First-principles data

At the optB88-vdW level, antifluorite disodium selenide in Fm-3m shows a calculated smallest direct gap of 2.05 eV. At the r²SCAN+D3 level, Heusler Pd2TiIn shows a formation energy from the elements of -0.63 eV/atom. According to MS2, Ba2YGaTe5 in Cmc21 has a calculated smallest direct gap of 0.62 eV. Measurements on it find a band gap of 1.08 eV (powder, diffuse reflectance). According to r²SCAN+D3, HfAg in P4/nmm has an average volume per atom of 19.0 Å3/atom. At the AM05 level, apatite pentacalcium fluoride triphosphate shows a second-order elastic constant C33 of 173 GPa, a second-order elastic constant C44 of 32.3 GPa and a second-order elastic constant C66 of 47.0 GPa. In experiments on it, the C33 is 177 GPa (fluorapatite, 298 K), the C44 is 41.5 GPa (fluorapatite, sonic velocity) and the C66 is 49.5 GPa (fluorapatite, single crystal, 298 K, natural crystal, ultrasonic pulse superposition). At the revPBE+D3 level, skutterudite CeFe4P12 shows a B_0 of 184 GPa. In the lab, CeFe4P12 (Im-3) shows a bulk modulus of 162 GPa (filled skutterudite, high-pressure X-ray diffraction). At the BLYP level, hexagonal gallium(III) nitride shows an optical permittivity ε_opt of 6.08. Measurements on it find an electronic permittivity of 5.4 (wurtzite). According to rev-vdW-DF2, ThOSe (thorium oxide selenide) in P4/nmm has an average volume per atom of 19.1 Å3/atom. When ThOSe (P4/nmm) is measured, the volume is 19.10 Å³/atom (diffraction). According to BLYP, CsPbI2Br in Pnma has an average volume per atom of 51.0 Å3/atom. Experimentally, CsPbI2Br (P21/m) has a volume of 48.16 Å³/atom (295 K, diffraction). According to r²SCAN+rVV10 with independent particles and HSE06's gap, defect stannite HgIn2Te4 (at the r2SCAN+rVV10 geometry) (remark: at long wavelengths) has a refraction index of 3.10 and a birefringence δ of 0.0239. According to r²SCAN+rVV10, perovskite potassium magnesium trifluoride in Pm-3m has a formation energy from the elements of -3.62 eV/atom. According to B3LYP, HT-lithium cobaltate (geometry: r2SCAN+U) has a calculated smallest direct gap of 4.44 eV. According to LAK, ZnSeO3 (zinc selenite) in Pbca has an average volume per atom of 13.8 Å3/atom. In experiments on ZnSeO3 (Pbca), the volume is 13.40 Å³/atom (diffraction). According to r²SCAN+rVV10, A15 Cr3Ga has a spin moment per Cr atom of 2.90 Bohr magnetons. According to PBEsol with its own U and V, CsNbB2O6 in Pmn2_1 (using the r²SCAN-relaxed structure) has a calculated energy band gap of 4.18 eV. At the MS2 level, alpha-As2Te3 in C2/m shows a formation energy from the elements of -0.01 eV/atom. As measured, As2Te3 (C2/m) has a formation enthalpy of -37.7 kJ/mol (monoclinic, 298.15 K). According to BEEF-vdW, tetragonal Mo5Si3 in I4/mcm has a net magnetization of 0.00 μB per atom. At the vdW-DF3-opt2 level, K3Nb2AsSe11 in Cc shows an average volume per atom of 27.2 Å3/atom. In experiments on K3Nb2AsSe11 (Cc), the volume is 27.76 Å³/atom (diffraction). According to AM05, sillenite Bi12TiO20 has a second-order elastic constant C33 of 112 GPa, a second-order elastic constant C44 of 22.6 GPa and a second-order elastic constant C66 of 22.6 GPa. Experiment gives it a C44 of 25 GPa (295 K, piezoelectric resonance). At the r²SCANh level, ZrSiO4 (zirconium orthosilicate) in I4_1/amd shows a calculated smallest direct gap of 6.47 eV. According to HSEsol, NaYTe4O10 in P4_2/nbc has a cell length a of 8.907 angstrom and a c of 13.254 angstrom. Experimentally, it has a = 8.934, c = 13.485 Å (298 K, diffraction). At the OFR2 level, L21 Pd2ZrAl shows an average volume per atom of 16.4 Å3/atom. At the r²SCAN+D4 level, V5Si3 (pentavanadium trisilicide) in I4/mcm shows a net magnetization of 0.00 μB per atom. At the hybrid DFT (HSE06) level, B3 beryllium selenide shows a cell length a of 5.154 angstrom. In the lab, it shows a = 5.14 Å (cF8). According to revTPSS, corundum-type V2O3 in R-3c has an average volume per atom of 9.8 Å3/atom. When it is measured, the volume is 9.88 Å³/atom (diffraction). According to r²SCAN+rVV10, C in Fd-3m has a cell length a of 3.558 angstrom. In experiments on it, a = 3.567 Å (diamond, 300 K). At the DFT (r2SCAN) level, LiBaB9O15 in R-3c shows an average volume per atom of 11.5 Å3/atom. Experiment gives it a volume of 11.43 Å³/atom (diffraction). According to CAM-B3LYP, Ba3Sr2Ti5O15 in C2/m (using the r²SCAN-relaxed structure) has a calculated smallest direct gap of 6.41 eV. When Ba0.6Sr0.4TiO3 (alloy, Pm-3m) is measured, the smallest direct gap is 3.55 eV (film, optical transmission). According to DFT (r2SCAN), K3GdF6 in P2_1/c has an average volume per atom of 18.9 Å3/atom. At the B3LYP level, orthorhombic calcium metagermanate perovskite shows a cell length a of 5.339 angstrom, a lattice constant b of 7.503 angstrom and a c of 5.299 angstrom. Measurements on it find a = 5.269, b = 7.445, c = 5.261 Å (diffraction, on the paper's own axes). At the AM05 level, MnIrSn in F-43m shows a cell length a of 6.052 angstrom. Measurements on it find a = 6.182 Å (diffraction). At the revPBE+D3 level, cubic silicon hexaboride (remark: D3 may have made this false) shows an average volume per atom of 9.8 Å3/atom. When it is measured, the volume is 10.06 Å³/atom (diffraction).